DFT results

We ran optB86b-vdW on AuCu5Sn6 (P-3m1) (-0.75% uniaxial strain along [0001]) and found that its calculated E_gap is 0.00 eV.
We ran PBEsol on ordered Zn₀.₅Hg₀.₅Te (P-4m2) (remark: doubtful: the gap is so narrow that the bands may be crossed or inverted) and found that its calculated E_gap is 0.05 eV.
When Sc3AlN4 (Cmmm) (+0.8% biaxial strain in the (001) plane) is calculated with r2SCAN, the calculated E_gap is 0.68 eV.
When ordered Ga₀.₃₇₅Al₀.₆₂₅As (P3m1) is calculated with r2SCAN, the calculated E_gap is 1.31 eV.
We ran HSE06 on an ultrathin sheet of ordered Sn₀.₂₅Ge₀.₇₅S₀.₅Se₀.₅ and found that its calculated E_gap is 1.84 eV.
When CaHfRu₄Ge₄ (C2/m) is calculated with PBE, the calculated E_gap is 0.00 eV.
When Ir₂Pt₃PdSi₃ (Amm2) is calculated with BLYP, the calculated E_gap is 0.00 eV.
When ordered W₀.₅Mo₀.₅Te₂ (P-6m2) is calculated with GLLB-SC, the calculated E_gap is 1.09 eV.
We ran LDA on Mn₂Au (Cmcm) and found that its calculated E_gap is 0.00 eV. As measured, Mn2Au (tetragonal I4/mmm) has a band gap of 0 eV (metallic, no gap).
We ran LDA on an ultrathin sheet of TiSnTaSe₆ (with the lattice vectors of TiSnTaS₆) and found that its calculated E_gap is 0.00 eV.
When Pt5PdGe2Si (Amm2) (-1.5% uniaxial strain along [010]) is calculated with PBEsol, the calculated E_gap is 0.00 eV.
When Tl5Bi3 (I4/mcm) is calculated with PBEsol, the calculated E_gap is 0.00 eV.
We ran WC on wurtzite cadmium monosulfide ((0001)-plane biaxial strain: +2.4%) and found that its calculated E_gap is 0.99 eV. When unstrained CdS (greenockite, P63mc) is measured, the band gap is 2.4 eV.
We ran HSE06@PBE on ordered Ga₀.₅Al₀.₅N (P3m1) ((0001)-plane biaxial strain: +2%) and found that its calculated E_gap is 3.91 eV.
We ran PBE on BaBiO₂Br (I4mm) (+1% axial strain in the [110] direction) and found that its calculated E_gap is 1.80 eV.
When LaPd₂P₂ (I4/mmm) is calculated with rVV10, the calculated E_gap is 0.00 eV.
We ran mBJ on RuFe₃Si₄ (R3) ((0001)-plane biaxial strain: +0.5%) (remark: doubtful: the k-points may have missed a band edge, or a crossing of bands) and found that its calculated E_gap is 0.29 eV.
We ran PBEsol+D3 on tetragonal trizinc diphosphide (+0.8% axial strain in the [100] direction) and found that its calculated E_gap is 0.37 eV. In the lab, unstrained Zn3P2 (tetragonal, P42/nmc) shows a band gap of 1.5 eV (direct).
We ran LDA on rock-salt yttrium(III) nitride (remark: doubtful: the gap is so narrow that the bands may be crossed or inverted) and found that its calculated E_gap is 0.07 eV. Experimentally, YN (Fm-3m) has a band gap of 1.5 eV.
When an ultrathin sheet of Cd₂BiI is calculated with HSE06, the calculated E_gap is 0.22 eV.
When SnPbZrNbO₆ (Imm2) (under uniaxial strain of +3% in the [100] direction, other dimensions fixed) is calculated with r2SCAN, the calculated E_gap is 0.00 eV.
We ran HSE06 on ordered ScIn₀.₅Al₀.₅O₃ (R3) (+2% biaxial strain in (0001), no Poisson relaxation) and found that its calculated E_gap is 5.25 eV.
We ran GW (G₀W₀@PBE) on TaVO₅ (Pm) (at a pressure of 5 GPa) and found that its calculated E_gap is 1.92 eV.
When pre-perovskite PbTiO3 (I4/m) (+3% biaxial strain in the (001) plane) is calculated with PBE, the calculated E_gap is 2.52 eV.